| Formula | Symmetry | Case | Functional | Remark | Result | expt. |
|---|---|---|---|---|---|---|
| ordered BaZr<sub>0.5</sub>Ti<sub>0.5</sub>O<sub>3</sub> | #225 | under biaxial strain of +0.5% in the (001) plane | rigid-ion Morse (force field) | - | volume per atom 13.8 Å3/atom | - |
| Ti<sub>2</sub>CN | #123 | - | GFN1-xTB (tight binding) | without LO-TO splitting | highest Γ-point phonon frequency 503 cm-1 | - |
| In3Ga2Sb2As3 | R3m | - | PBE | - | volume per atom 29.9 Å3/atom | - |
| wurtzite GaN | P63mc | on the lattice of AlN | MACE-MPA-0 (machine-learned potential) | - | elastic stiffness coefficient c<sub>44</sub> 78.87 GPa; ν<sub>VRH</sub> 0.318; longitudinal sound velocity v<sub>l</sub> (polycrystalline) 7.339 km/s; transverse acoustic velocity v<sub>T</sub> in polycrystalline form 3.790 km/s; Debye temperature from elastic constants 573.7 K | unstrained GaN (P63mc): Poisson's ratio 0.183 (298 K), longitudinal speed of sound 7.8 km/s (from the single-crystal elastic constants), transverse speed of sound 4.44 km/s (from the single-crystal elastic constants); unstrained GaN (wurtzite, P63mc): C44 105 GPa, Debye temperature 600 K |
| HfSnSeS<sub>3</sub> | - | two-dimensional (2D) nanosheet, ε = +2% along the shortest lattice translation, zero transverse strain | PBE | - | ionization potential (IP) 6.49 eV | - |
| W<sub>2</sub>CrS<sub>6</sub>O<sub>3</sub> | #65 | - | PBE | - | net spin moment 0.22 μB/atom | - |
| 1T-HfS2 | P-3m1 | +0.5% biaxial strain in the (0001) plane | LDA | - | strain energy 0.480 meV atom⁻¹; half-trace of the in-plane stress tensor (compression negative) 0.877 GPa | - |
| MgCdZnO<sub>3</sub> | #156 | under biaxial strain of +1% in the (11-20) plane | GW (G₀W₀@PBE) | - | calculated energy gap 2.24 eV | - |
| ordered Sn<sub>0.5</sub>Ge<sub>0.25</sub>Si<sub>0.25</sub> | #115 | - | PET-MAD-S 1.6 (machine-learned potential) | - | ΔE<sub>f</sub> 0.09 eV atom⁻¹ | - |
| Sr<sub>2</sub>PbNbO<sub>6</sub> | #123 | - | r2SCAN+rVV10 | - | ΔE<sub>f</sub> -2.54 eV atom⁻¹ | - |
| ε-Fe | - | ε = +3% along [11-20], all other strain components zero | PET-OMAD-S (machine-learned potential) | without LO-TO splitting | highest Γ-point phonon frequency 288 cm-1 | - |
| AgAu3O2 | R-3m | - | PBEsol | - | hole effective mass m<sub>h</sub>* harmonically averaged over directions 0.294 m_0 | - |
| ordered Hf<sub>0.5</sub>Zr<sub>0.5</sub>N | #123 | uniaxial strain ∥ [110]: -1.5% | BLYP | - | electronic density of states near the Fermi level (within about 0.2 eV) 0.331 states/eV per atom; average Fermi velocity 9.567 10⁵ m/s; strain energy 4.066 meV atom⁻¹; axial stress under uniaxial loading (tensile positive) -7.041 GPa | - |
| Mg2AsCl | P3m1 | - | r2SCAN+D3(BJ) | - | bulk modulus B<sub>0</sub> 50 GPa | - |
| ordered Mg<sub>0.5</sub>Hg<sub>0.25</sub>Zn<sub>0.25</sub>O | #38 | - | MACE-MPA-0 (machine-learned potential) | without LO-TO splitting | highest Γ-point phonon frequency 555 cm-1 | - |
| B<sub>3</sub>N<sub>2</sub>P | #8 | - | PBEsol | - | ΔE<sub>f</sub> -0.61 eV atom⁻¹ | - |